Computed values

ThPa2C2O3 (space group R3m)
functional: DFT-r2SCAN
V/N: 15 Å3/atom

ordered In0.25Al0.75P (space group P-43m)
functional: DFT-HSE06
V/N: 22 Å3/atom

BaFeRh3As3 (space group Cmme)
functional: DFT-r2SCAN
V/N: 19 Å3/atom

Mg13Al2O16 (space group R-3m)
functional: DFT-r2SCAN
V/N: 9 Å3/atom

delafossite AgRhO2
functional: DFT-r2SCAN
V/N: 13 Å3/atom

TaSi (space group Immm)
functional: DFT-r2SCAN
V/N: 16 Å3/atom

LiMg4InO6 (space group P4/nmm)
functional: r²SCAN+rVV10
V/N: 10 Å3/atom

fluorite-type CuAl2 (space group Fm-3m)
functional: DFT-r2SCAN
V/N: 16 Å3/atom
experiment: CuAl2 (I4/mcm): volume 14.96 Å³/atom (diffraction)

Ag12Cd12Ga11CmTe36 (space group Cm)
functional: r²SCAN+rVV10
V/N: 32 Å3/atom

CuTi36N24 (space group Pmmm), no spin
functional: DFT-r2SCAN
V/N: 11 Å3/atom

Ga16As15I (space group P3m1)
functional: r²SCANh
V/N: 23 Å3/atom

KSc2HfTaN5 (space group P63/mmc)
functional: r²SCAN+rVV10
V/N: 12 Å3/atom

NaV3N4 (space group P-3m1)
functional: DFT-r2SCAN
V/N: 9 Å3/atom

Bi2O3 (space group I213), no spin
functional: DFT-r2SCAN
V/N: 18 Å3/atom
experiment: Bi2O3 (P-421c): volume 16.88 Å³/atom (diffraction)

hexagonal BaTiO3 (space group P63/mmc)
functional: DFT-r2SCAN
V/N: 13 Å3/atom
experiment: volume 13.21 Å³/atom (296 K, diffraction)

GaB4As5 (space group I-4)
functional: DFT-r2SCAN
V/N: 15 Å3/atom